When hexagonal LiCaPb in P-6m2 is calculated with r2SCAN, from the optical spectrum, the plasma energy of the free electrons is 2.60 eV. When KBa3Bi4O12 in Im-3m is calculated with r2SCAN, from the optical spectrum, the plasma energy of the free electrons is 3.86 eV. We ran r2SCAN+rVV10, from the optical spectrum on tetragonal BaBiSb2 in P4/mmm and found that its plasma energy of the free electrons is 6.49 eV. When NiSiTe in F-43m (wavelength: 633, thickness: 10) is calculated with PBEsol, from the optical spectrum, the plasma energy of the free electrons is 2.26 eV. When hexagonal Mg2B3C in P-6m2 is calculated with r2SCAN, from the optical spectrum, the plasma energy of the free electrons is 5.82 eV. We ran r2SCAN, from the optical spectrum on orthorhombic CaNiGa2 in Cmcm and found that its plasma energy of the free electrons is 5.03 eV. We ran PBEsol, from the optical spectrum on tetragonal Li5Pt3Sb3 in I-4m2 (wavelength: 633, thickness: 10) and found that its plasma energy of the free electrons is 6.13 eV. When tetragonal ThSiS in I4/mmm is calculated with r2SCAN, from the optical spectrum, the plasma energy of the free electrons is 3.34 eV. When tetragonal K3BaMgSi in P4/nmm is calculated with r2SCAN, from the optical spectrum, the plasma energy of the free electrons is 2.94 eV. We ran r2SCAN, from the optical spectrum on rhombohedral Pd7Be in R32 (wavelength: 633, thickness: 10) and found that its plasma energy of the free electrons is 2.38 eV. We ran r2SCAN, from the optical spectrum on AuSnSb in P63/mmc and found that its plasma energy of the free electrons is 5.69 eV. When tetragonal SrLaCdH in P4/nmm (wavelength: 633, thickness: 10) is calculated with r2SCAN, from the optical spectrum, the plasma energy of the free electrons is 3.46 eV. We ran r2SCAN+rVV10, from the optical spectrum on trigonal Sc2NCl2 in P-3m1 and found that its plasma energy of the free electrons is 3.38 eV. We ran r2SCAN, from the optical spectrum on hexagonal LiCaTl in P-6m2 and found that its plasma energy of the free electrons is 3.76 eV. We ran r2SCAN, from the optical spectrum on cubic Na5Sn in F-43m and found that its plasma energy of the free electrons is 3.89 eV. When Pt2ScTe4I in P3m1 is calculated with r2SCAN+rVV10, from the optical spectrum, the plasma energy of the free electrons is 1.92 eV. When cubic BaSn in Pm-3m is calculated with r2SCAN+rVV10, from the optical spectrum, the plasma energy of the free electrons is 5.15 eV. When tetragonal PdCd3 in I4/mmm is calculated with r2SCAN, from the optical spectrum, the plasma energy of the free electrons is 7.35 eV. We ran r2SCAN, from the optical spectrum on tetragonal BaCu2As2 in P4/nmm and found that its plasma energy of the free electrons is 4.36 eV. When orthorhombic Sr4NiAg in Pmc21 is calculated with r2SCAN, from the optical spectrum, the plasma energy of the free electrons is 2.62 eV. We ran r2SCAN+rVV10, from the optical spectrum on tetragonal NaMg2AgP in P4/nmm and found that its plasma energy of the free electrons is 2.99 eV. We ran r2SCAN, from the optical spectrum on trigonal TaMoS4 in P3m1 and found that its plasma energy of the free electrons is 3.31 eV. When hexagonal NaHg3 in P63/mmc (wavelength: 800, thickness: 10) is calculated with PBEsol, from the optical spectrum, the plasma energy of the free electrons is 5.80 eV. When tetragonal Pd4SiTe in P4/mmm is calculated with r2SCAN, from the optical spectrum, the plasma energy of the free electrons is 5.58 eV. When orthorhombic K2Au in Cmcm is calculated with r2SCAN, from the optical spectrum, the plasma energy of the free electrons is 2.08 eV. When orthorhombic SrMg2Cd in Cmcm is calculated with r2SCAN, from the optical spectrum, the plasma energy of the free electrons is 4.23 eV. As measured, TaS2 (P63/mmc) has a plasma energy of 2.98 eV (single crystal, in the basal plane, in-plane reflectivity). When 1T-TaS2 in P-3m1 is calculated with r2SCAN, from the optical spectrum, the plasma energy of the free electrons is 4.59 eV. We ran PBEsol, from the optical spectrum on MgPt2In in Fm-3m (wavelength: 633, thickness: 10) and found that its plasma energy of the free electrons is 7.63 eV. When tetragonal LiBa2Sb3 in I4mm is calculated with r2SCAN+rVV10, from the optical spectrum, the plasma energy of the free electrons is 4.70 eV. We ran r2SCAN, from the optical spectrum on monoclinic BiTi2NCl2 in P2/m and found that its plasma energy of the free electrons is 4.62 eV. When tetragonal NaIrB in P4/nmm is calculated with r2SCAN, from the optical spectrum, the plasma energy of the free electrons is 4.05 eV. When rhombohedral Ni3S8 in R-3 (wavelength: 633, thickness: 200) is calculated with r2SCAN, from the optical spectrum, the plasma energy of the free electrons is 2.65 eV.